First-principles data

BiSbSe₂I₂ (Pmn2₁, orthorhombic), (010) biaxial strain, ε = -1.5% / PET-OMat-S+D3(BJ) (machine-learned potential) / atomic volume 30.6 Å^3/atom
chalcopyrite zinc germanium arsenide, +0.5% axial strain in the [001] direction / LDA / atomic volume 22.2 Å^3/atom; vs measured: unstrained ZnGeAs2 (I-42d): volume = 22.40 Å³/atom (diffraction)
FeCoMnNi (Pmmm) / PBEsol / atomic volume 10.4 Å^3/atom
antiperovskite Ca₃SnO (Pm3̄m, cubic) / LDA / atomic volume 21.2 Å^3/atom; vs measured: volume = 22.59 Å³/atom (diffraction)
Bi₂RuAlO₆ (P4/mmm, tetragonal) / PBEsol / atomic volume 11.4 Å^3/atom
ErTlSeTe (R3m, rhombohedral) / MACE-MPA-0 (machine-learned potential) / atomic volume 32.0 Å^3/atom
TiTaRu2 (P4/mmm) / r²SCAN / atomic volume 15.1 Å^3/atom
AgAuS (Cmcm, orthorhombic) / PBE+D3(BJ) / atomic volume 19.7 Å^3/atom
Ru₂FeSn (Fm3̄m, cubic) / PBEsol / atomic volume 14.5 Å^3/atom; vs measured: volume = 14.91 Å³/atom (diffraction)
ordered Sn₀.₅Ge₀.₅Se₀.₇₅Te₀.₂₅ (P4/mmm, tetragonal), pressurized to 2 GPa / PET-OMAD-S (machine-learned potential) / atomic volume 24.3 Å^3/atom
B2 NiMn (Pm-3m), at 16 GPa / MEAM (force field) / atomic volume 10.7 Å^3/atom; vs measured: NiMn (Pm-3m) at ambient pressure: volume = 13.23 Å³/atom (diffraction)
Lu₃InN₄ (C2/c, monoclinic) / PBEsol / atomic volume 13.0 Å^3/atom